CdMgSTe (R3m, No. 160), (10-10) plane strained biaxially by +3%
functional: PBE+D3(BJ)
computed E_g^dir: 0.382 eV

CdSiO₃ (Pmn2₁, No. 31), P = 2 GPa
functional: PBE+D3(BJ)
computed E_g^dir: 1.925 eV
observed: CdSiO3 (P21/c) at ambient pressure: band gap 5.1 eV (powder, 10 K, synchrotron UV-VUV luminescence excitation edge)

AlTaO4 (Cmc21)
functional: r²SCANh
computed E_g^dir: 4.673 eV

In₆WO₁₂ (R-3, No. 148)
functional: GGA-PBEsol
computed E_g^dir: 2.118 eV

WSeS (P-3m1, No. 164), uniaxial strain ε = -1.2% along [1-100]
functional: vdW-DF-C09
computed E_g^dir: 1.146 eV
observed: WSeS (alloy, P63/mmc): optical gap 1.77 eV (1 layer, micro-photoluminescence peak)

ZrSe2 (I41/amd)
functional: r²SCAN+D3(BJ)
computed E_g^dir: 0.438 eV
observed: ZrSe2 (P-3m1): smallest direct gap 1.61 eV

ordered Al₁.₅Ga₀.₅O₃ (R3, No. 146)
functional: PBE0@PBE
computed E_g^dir: 7.098 eV
observed: Al1.5Ga0.5O3 (alloy, R-3c): band gap 7.88 eV (film, XPS energy-loss onset)

loellingite FeAs₂, constrained to the RuAs₂ lattice
functional: GW (G0W0 from PBE)
remark: doubtful: the step to a band edge, which was taken from another method's bands, may not hold here
computed E_g^dir: 0.488 eV

CdZn2Te3 (C222)
functional: GGA-PBEsol
computed E_g^dir: 0.384 eV

In3GaTe2Se2 (P3m1), -1% uniaxial strain along [1-100]
functional: r²SCAN+D3(BJ)
computed E_g^dir: 0.730 eV

ordered MgSe₀.₇₅S₀.₂₅ (Pm-3m, No. 221), +2.4% shear deformation between [001] and [110]
functional: rev-vdW-DF2
computed E_g^dir: 1.862 eV

InGa2P3 (R3)
functional: GGA-PBEsol
computed E_g^dir: 0.908 eV

BaSrTe₂O₆ (Pm, No. 6), (001) plane strained biaxially by +1%
functional: DFT-LDA
computed E_g^dir: 2.063 eV

In₂AlGaS₆ (P-6m2, No. 187)
functional: GGA-PBEsol
computed E_g^dir: 0.381 eV

GaAlO3 (R32), -3.6% biaxial strain in the (11-20) plane
functional: HSE06@PBE
computed E_g^dir: 6.195 eV
observed: GaAlO3 (alloy, R-3c): band gap 6.45 eV (film, XPS energy-loss onset)

La3GeI5 (P-1)
functional: GGA-PBEsol
computed E_g^dir: 0.345 eV

HfO₂ (P4₂/nmc, No. 137), uniaxial strain ε = +1% along [001]
functional: HSE06@PBE
computed E_g^dir: 6.586 eV
observed: unstrained HfO2 (phase not stated): smallest direct gap 5.9 eV

Mg₂ScTaO₆ (Pmm2, No. 25)
functional: GGA-PBEsol
computed E_g^dir: 2.800 eV

InGaSSe (P-6m2), -2% uniaxial strain along [0001]
functional: HSE06@PBE
computed E_g^dir: 1.188 eV

TiPb₂S₆ (P-3m1, No. 164), (0001) plane strained biaxially by -1.5%
functional: PBE+D3(BJ)
remark: doubtful: the gap is so narrow that the bands may be crossed or inverted
computed E_g^dir: 0.462 eV

Cr4S3Se3 (R3), -0.8% uniaxial strain along [0001]
functional: GGA-PBEsol
computed E_g^dir: 0.214 eV

rutile SnO₂
functional: LDA (VWN)
computed E_g^dir: 1.089 eV
observed: optical gap 3.63 eV (powder, diffuse reflectance)

Cu₂InGaO₄ (P-3m1, No. 164)
functional: DFT-LDA
computed E_g^dir: 0.798 eV

Ge4SSe2Te (Pm), +4.5% uniaxial strain along [001]
functional: DFT-LDA
computed E_g^dir: 0.562 eV

ordered In₀.₁₂₅Al₀.₈₇₅N (P4/mmm, No. 123), (001) biaxial strain, ε_∥ = +3%, ε_⊥ = 0
functional: HSE06@PBE
computed E_g^dir: 4.143 eV

HfZrGe₂O₈ (I-4, No. 82), (001) plane strained biaxially by +3%
functional: HSE06@PBE
computed E_g^dir: 5.461 eV

ordered CdS₀.₈Se₀.₂ (Cm, No. 8)
functional: HSE06@PBE
computed E_g^dir: 1.744 eV

SnC7 (P-43m)
functional: LAK
computed E_g^dir: 1.830 eV

GaAlPAs (P3m1), +1% biaxial strain in the (0001) plane, other dimensions held
functional: GW (G0W0 from PBE)
computed E_g^dir: 1.791 eV

Sb₂Se₂Te (R-3m, No. 166), (0001) plane strained biaxially by +2%
functional: r²SCAN+D4
computed E_g^dir: 0.263 eV

ordered Sn₀.₇₅Ge₀.₂₅O₂ (C2/m, No. 12), (001) biaxial strain, ε_∥ = +3%, ε_⊥ = 0
functional: revTPSS
computed E_g^dir: 0.399 eV

spinel CdGa2O4 (Fd-3m)
functional: GGA-PBEsol
computed E_g^dir: 1.796 eV
observed: band gap 3.5 eV (powder, diffuse reflectance)